Calculated properties

Q: What does r²SCAN+rVV10 with HSE06 band edges give for Pmc21 ScAlN2(010) [wurtzite (10-10)] on R-3m YOF(0001)?
A: The valence band step from YOF to ScAlN2 is 3.03 eV and the conduction band step from YOF to ScAlN2 is 0.579 eV.

Q: What does r²SCAN+rVV10 give for C (0001) [P63/mmc]/ErSb (100) [Fm-3m]?
A: The ideal work of separation (W_sep) is 0.310 J m⁻², the minimum atom–atom distance between film and substrate is 3.94 angstrom and the ΔΦ (C relative to ErSb) is 0.283 eV.

Task: estimate the r²SCAN result for B2 HfCo (Pm-3m).
Answer: K0 151 GPa

Task: estimate the r²SCAN+rVV10 result for In (110) [I4/mmm]/MgSiAs2 (101) [I-42d], lattice match 2.
Answer: minimum atom–atom distance between film and substrate 2.63 angstrom and dipole-induced potential shift at the interface -0.228 eV

Q: What does r²SCAN+rVV10 give for KCl (100) [Fm-3m]/CdS (11-20) [P63mc]?
A: The ideal work of separation (W_sep) is 0.230 J m⁻², the minimum atom–atom distance between film and substrate is 2.67 angstrom and the dipole-induced potential shift at the interface is -0.877 eV.

Q: What does HSE06+SOC give for InGaAs (81.25% In)/InAlP (87.5% In), coherently strained to (001)-oriented In0.875Al0.125As?
A: The conduction band step from In0.8125Ga0.1875As to In0.875Al0.125P is 0.599 eV, the valence band step from In0.875Al0.125P to In0.8125Ga0.1875As is 0.315 eV, the computed energy gap of In0.8125Ga0.1875As is 0.351 eV and the computed energy gap of In0.875Al0.125P is 1.27 eV.

Task: estimate the r²SCAN+rVV10 with HSE06 band edges result for 1L-MoS2 supported on HfSiS (remark: this method failed a lab check: a barrier's change between two contacts, against spectra).
Answer: Ec − EF at the interface 0.677 eV and EF − Ev at the interface 1.40 eV

Q: What does PBEsol give for keatite (SiO2) (P43212)?
A: The net magnetic moment μ is 0.0 Bohr magnetons per atom.

Q: What does r²SCAN+rVV10 give for Fe (110) [Im-3m]/P2O5 (100) [Pnma]?
A: The minimum atom–atom distance between film and substrate is 2.27 angstrom and the dipole-induced potential shift at the interface is 0.883 eV.

Task: estimate the r²SCAN+rVV10 result for chromium nitride (Cr3N2) (R-3c) (remark: the magnetic order is undecided).
Answer: maximum local magnetic moment 1.82 μ_B, magnetic polarization J 0.00 T, absolute DOS spin polarization at EF 0.00 % and ferromagnetic stabilization energy relative to the lowest competing magnetic order -175 meV per magnetic atom

Q: What does r²SCAN+rVV10 with HSE06 band edges give for the YRh2 (100) [Fd-3m]/MgS (100) [Fm-3m] interface (remark: this method failed a lab check: a barrier's change between two metals on one substrate)?
A: The Ec − EF at the interface is 0.715 eV and the EF − Ev at the interface is 3.12 eV.

Task: estimate the r²SCAN+rVV10 with HSE06 band edges result for a RbI (100) [Fm-3m]/CsPbBr3 (010) [Pnma] heterostructure.
Answer: valence band step from CsPbBr3 to RbI -0.746 eV and conduction band step from CsPbBr3 to RbI 2.19 eV

Q: What does HSE06 give for rubidium calcium hafnium oxide (Rb2CaHf3O8) (R-3m)?
A: The computed Eg (direct) is 5.79 eV and the computed energy gap including spin-orbit interaction is 5.74 eV.

Q: What does HSE06+SOC give for In0.75Al0.1875Ga0.0625As/InAlSb (6.25% In), coherently strained to (001)-oriented In0.875Al0.125As?
A: The conduction band step from In0.75Al0.1875Ga0.0625As to In0.0625Al0.9375Sb is 1.05 eV, the valence band step from In0.0625Al0.9375Sb to In0.75Al0.1875Ga0.0625As is -0.421 eV, the computed energy gap of In0.75Al0.1875Ga0.0625As is 0.651 eV and the computed energy gap of In0.0625Al0.9375Sb is 1.28 eV.

Task: estimate the r²SCAN+rVV10 result for Pm-3m CoAl(110) on Pm-3m SrTiO3(110).
Answer: minimum atom–atom distance between film and substrate 1.88 angstrom and dipole-induced potential shift at the interface 1.05 eV

Q: What does r²SCAN+rVV10 give for NaCl (100) [Fm-3m]/InPO4 (010) [Cmcm], lattice match 2?
A: The ideal work of separation (W_sep) is 0.660 J m⁻², the minimum atom–atom distance between film and substrate is 2.17 angstrom and the dipole-induced potential shift at the interface is -1.57 eV.

Q: What does r²SCAN+rVV10 with HSE06 band edges give for the Ag (100) [Fm-3m]/Cu2ZnSiTe4 (001) [I-42m] interface (remark: this method failed a lab check: a barrier's change between two metals on one substrate)?
A: The Ec − EF at the interface is 0.357 eV and the EF − Ev at the interface is 0.521 eV.

Task: estimate the r²SCAN+rVV10 with HSE06 band edges result for a BaWO4 (001) [I41/a]/Ge (100) [Fd-3m] heterostructure.
Answer: valence band step from Ge to BaWO4 -4.80 eV and conduction band step from Ge to BaWO4 0.740 eV

Q: What does r²SCAN+rVV10 give for BaF2 (110) [Fm-3m]/InP (110) [F-43m]?
A: The ideal work of separation (W_sep) is 0.674 J m⁻², the minimum atom–atom distance between film and substrate is 2.23 angstrom and the dipole-induced potential shift at the interface is -2.70 eV.

Q: What does r²SCAN+rVV10 give for IrO2 (110) [P42/mnm]/Mo3B2 (100) [P4/mbm]?
A: The ideal work of separation (W_sep) is 4.84 J m⁻², the minimum atom–atom distance between film and substrate is 1.47 angstrom and the ΔΦ (IrO2 relative to Mo3B2) is 1.47 eV.

Q: What does r²SCAN+rVV10 give for NiSi (011) [Pnma]/GeO2 (101) [P42/mnm], lattice match 2 (remark: this method failed a lab check: work of separation)?
A: The ideal work of separation (W_sep) is 1.96 J m⁻².

Task: estimate the a dielectric-dependent hybrid+SOC result for NaSbO3/SrHf0.25Ti0.75O3, coherently strained to (001)-oriented SrHf0.25Ti0.75O3 (remark: this method failed a lab check: barrier for electrons).
Answer: conduction band step from NaSbO3 to SrHf0.25Ti0.75O3 1.56 eV

Task: estimate the r²SCAN result for tantalum cobalt boride (Ta6CoB2) (P-62m).
Answer: heat of formation -0.2 eV/atom

Task: estimate the r²SCAN result for LaYScAlO6 (P42).
Answer: computed Eg (direct) 4.78 eV

When Sr3Cu2Sc2O5S2 (I4/mmm) is measured, the band gap is 3.3 eV (polycrystal, 295 K, diffuse reflectance) and the optical gap is 3.1 eV (at an unstated temperature).
Q: What does HSE06 give for Sr3Cu2Sc2O5S2 (I4/mmm)?
A: The computed Eg (direct) is 3.11 eV and the computed energy gap including spin-orbit interaction is 3.10 eV.

Task: estimate the r²SCAN+rVV10 result for P4/mbm V3B2(100) on P42/mnm GeO2(110).
Answer: minimum atom–atom distance between film and substrate 1.45 angstrom and dipole-induced potential shift at the interface -1.64 eV

Task: estimate the r²SCAN+rVV10 with HSE06 band edges result for the Au (111) [Fm-3m]/MgCl2 (0001) [P-3m1] interface (remark: this method failed a lab check: a barrier's change between two metals on one substrate).
Answer: Ec − EF at the interface 2.62 eV and EF − Ev at the interface 4.39 eV

Q: What does r²SCAN give for ScTi3V4W4B8C4 (Pmm2)?
A: The K0 is 279 GPa.

Q: What does r²SCAN+rVV10 give for BaTiF6 (01-12) [R-3m]/InP (110) [F-43m]?
A: The ideal work of separation (W_sep) is 0.368 J m⁻², the minimum atom–atom distance between film and substrate is 2.27 angstrom and the dipole-induced potential shift at the interface is -0.627 eV.

Task: estimate the r²SCAN+rVV10 with HSE06 band edges result for a GeO2 (101) [P42/mnm]/BN (0001) [P63/mmc] heterostructure.
Answer: valence band step from BN to GeO2 -2.16 eV and conduction band step from BN to GeO2 -3.92 eV

Task: estimate the r²SCAN+rVV10 result for PdSi (101) [Pnma]/NaBr (100) [Fm-3m], lattice match 2 (remark: this method failed a lab check: work of separation).
Answer: ideal work of separation (W_sep) 0.480 J m⁻²

Q: What does r²SCAN+rVV10 with HSE06 band edges give for P2/c InTaO4(010) on C2/c Ta2O5(111)?
A: The valence band step from Ta2O5 to InTaO4 is -0.266 eV and the conduction band step from Ta2O5 to InTaO4 is 0.407 eV.